First-principles data

Within DFT-PBEsol, wurtzite GaN is found to have an elastic constant C33 of 381.2 GPa, an elastic constant C44 of 91.09 GPa, a Poisson's ratio (Hill average) of 0.262, a Vickers hardness (empirical estimate) of 16.12 GPa, a longitudinal speed of sound in a polycrystal of 7.357 km/s and a transverse speed of sound in a polycrystal of 4.180 km/s. Experiment gives it a C33 of 387 GPa (wurtzite, 300 K), a C44 of 105 GPa (single crystal, 300 K), a Poisson's ratio of 0.23 (wurtzite), a Vickers hardness of 15.1 GPa, a longitudinal speed of sound of 7.8 km/s (from the single-crystal elastic constants) and a transverse speed of sound of 4.44 km/s (from the single-crystal elastic constants).
Within DFT-r2SCAN, BaPbZr2O6 in Amm2 (at 9 GPa) is found to have a volume of 14.0 Å³/atom.
MgSnO3 in R3c (-1% uniaxial strain along [0001]) was studied in PBE0@PBE, where its calculated smallest direct gap equals 4.876 eV.
Within DFT-PBEsol, rhombohedral Al4AsSb3 in R3m, no. 160 is found to have a density of 4.108 g/cm³, a mean distance to the nearest neighbour of 2.589 Å, a lattice constant a of 4.277 Å, a lattice constant c of 41.95 Å and a mean distance from the Al site to its 4 nearest neighbours of 2.621 Å.
Within AM05, rhombohedral Mg2AsF in R-3m, no. 166 (10 GPa) is found to have a calculated band gap of 1.00 eV.
orthorhombic GaAlBSb3 in C2221, no. 20 was studied in DFT-PBE, where its volume equals 25.5 Å³/atom.
tetragonal HfZr2TiO8 (hafnium zirconium titanium oxide) in P-4m2, no. 115 was studied in DFT-PBE, where its volume equals 11.1 Å³/atom.
Within PET-OMat-S (machine-learned potential), hexagonal TaC (tantalum carbide) in P-62m, no. 189 is found to have an elastic constant C44 of 130.7 GPa.